{"compound": "MnFeNi2", "space_group": "Pmmm, #47", "method": "MEAM (force field)", "modulus of rigidity (Hill average) [GPa]": 69.27, "Hill-averaged Young's modulus [GPa]": 183.4}
{"compound": "CdI2-type HfS2", "method": "vdW-DF-cx", "modulus of rigidity (Hill average) [GPa]": 28.79, "Hill-averaged Young's modulus [GPa]": 69.25, "C11 [GPa]": 147.2, "C12 [GPa]": 27.81, "C13 [GPa]": 7.16}
{"compound": "CoAlCu2", "space_group": "P4mm, #99", "method": "EAM (force field)", "remark": "doubtful: it relaxed to a cell whose proportions differ from the given one's by over 8%", "modulus of rigidity (Hill average) [GPa]": 31.36, "Hill-averaged Young's modulus [GPa]": 85.60, "C11 [GPa]": 116.4, "C12 [GPa]": 101.2, "C13 [GPa]": 101.1, "C33 [GPa]": 111.8}
{"compound": "hexagonal diamond Si", "method": "GFN1-xTB (tight binding)", "modulus of rigidity (Hill average) [GPa]": 44.82, "Hill-averaged Young's modulus [GPa]": 113.9, "C11 [GPa]": 151.0, "C12 [GPa]": 53.51, "C13 [GPa]": 41.50, "measured": "Si (Fd-3m): shear modulus 64.1 GPa, Young's modulus 170 GPa (single crystal, LSI chip)"}
{"compound": "ZrVSi2", "space_group": "Pmmm, #47", "system": "cell parameters taken from TiVSi2", "method": "PET-MAD-S 1.6 (machine-learned potential)", "modulus of rigidity (Hill average) [GPa]": 85.70, "Hill-averaged Young's modulus [GPa]": 224.1, "Poisson's ratio ν_H in the Hill approximation": 0.307, "longitudinal wave velocity of the polycrystalline aggregate [km s⁻¹]": 7.130, "speed of sound (shear waves, polycrystal) [km s⁻¹]": 3.759, "θ_D^el [K]": 524.5}
{"compound": "In3P2Sb", "space_group": "Imm2", "method": "PBE", "remark": "doubtful", "modulus of rigidity (Hill average) [GPa]": 26.24, "Hill-averaged Young's modulus [GPa]": 67.00, "Poisson's ratio ν_H in the Hill approximation": 0.277, "Vickers hardness predicted by an empirical model [GPa]": 3.962, "longitudinal wave velocity of the polycrystalline aggregate [km s⁻¹]": 4.138, "speed of sound (shear waves, polycrystal) [km s⁻¹]": 2.300}
{"compound": "δ-NbN", "method": "PET-MAD-S 1.6 (machine-learned potential)", "modulus of rigidity (Hill average) [GPa]": 74.43, "Hill-averaged Young's modulus [GPa]": 203.2, "energy relative to the P63/mmc phase [meV/atom]": 205.7, "Poisson's ratio ν_H in the Hill approximation": 0.365, "longitudinal wave velocity of the polycrystalline aggregate [km s⁻¹]": 6.527, "speed of sound (shear waves, polycrystal) [km s⁻¹]": 3.008, "measured": "shear modulus 165 GPa (Voigt average of elastic constants measured by neutron scattering), Young's modulus 360 GPa (cubic, 298 K), Poisson's ratio 0.26 (sound velocity); NbN (hexagonal epsilon-NbN, P63/mmc): longitudinal speed of sound 8.77 km/s (ceramic, 300 K, ultrasonic interferometry), transverse speed of sound 4.91 km/s (ceramic, 300 K, ultrasonic interferometry)"}
{"compound": "CsLiCrO4", "space_group": "F-43m, #216", "method": "SevenNet-l3i5 (machine-learned potential)", "modulus of rigidity (Hill average) [GPa]": 9.13, "Hill-averaged Young's modulus [GPa]": 24.56, "C11 [GPa]": 31.65, "C12 [GPa]": 23.71, "C44 [GPa]": 15.78, "Poisson's ratio ν_H in the Hill approximation": 0.345}